Simulation summary

Formula, Symmetry, Case, observed, Theory, Remark, Result
TiMoSe2Te2, P3m1, -, -, rev-vdW-DF2, -, formation enthalpy -0.62 eV per atom
SrAsFeMnO6, R3, -, -, PET-OMat-S (machine-learned potential), not the ground state, volume 12.3 Å^3/atom
Ga3Y, P63/mmc, -, -, DFT-PBEsol, -, formation enthalpy -0.60 eV per atom
AlIn2As3, I-4m2, -, -, MS2, -, volume 26.3 Å^3/atom
Mg2Cd2SSeTe2, Pmm2, -, -, PET-OMat-S (machine-learned potential), -, VRH shear modulus G 14.38 GPa; E_VRH 38.54 GPa; Poisson's ratio (Voigt–Reuss–Hill average) 0.340; v_L (polycrystal) 3.699 km/s; transverse acoustic velocity v_T in polycrystalline form 1.822 km/s; Debye temperature from elastic constants 194.6 K
CrTiPb2O6, P4/mmm, -, -, PBE+U, -, mean density of states in a window of roughly ±0.2 eV centred on E_F 0.362 states/eV per atom; spin polarization ratio near the Fermi energy 77.74 %; largest single-site spin moment (m_max) 2.610 Bohr magnetons
Ge3Si5, Cm, under uniaxial strain of +0.75% in the [100] direction, -, DFT-PBEsol, -, lowest optical-branch frequency at the BZ center (negative for an imaginary mode) 76.09 cm^-1
In2CdSe4, I-42m, -2.4% isotropic strain within the (001) plane, -, DFT-PBEsol, -, volume 27.4 Å^3/atom
CsCl-type AuCs, -, at 8 gigapascals, -, DFT (r2SCAN), -, calculated minimum direct energy gap 0.930 eV
Mg2HgSeTe2, P3m1, -, -, WC, -, volume 31.9 Å^3/atom
MnCoP, Pnma, -, volume = 11.63 Å³/atom (diffraction), PET-OMat-S (machine-learned potential), -, volume 11.3 Å^3/atom
NiCsP3O9, R3, -, -, DFT-PBE, -, volume 16.5 Å^3/atom
AlN, Fm-3m, -1% isotropic strain within the (111) plane, "AlN (F-43m): highest zone-centre phonon = 646 cm⁻¹ (film, infrared spectroscopic ellipsometry)", DFT-PBEsol, without LO-TO splitting, highest Γ-point phonon frequency 489 cm^-1
AlCo2Ti, P4/mmm, under uniaxial strain of -1.5% in the [001] direction, "unstrained AlCo2Ti (L2_1 Heusler, Fm-3m): saturation moment per atom = 0.185 μB", DFT (r2SCAN), -, magnetization M 0.25 μB per atom
MoS2, -, sheet, -, DFT (r2SCAN), -, CBM effective mass 0.43 m_e
FeRh6B3, Cm, -, -, DFT-PBE, -, volume 11.6 Å^3/atom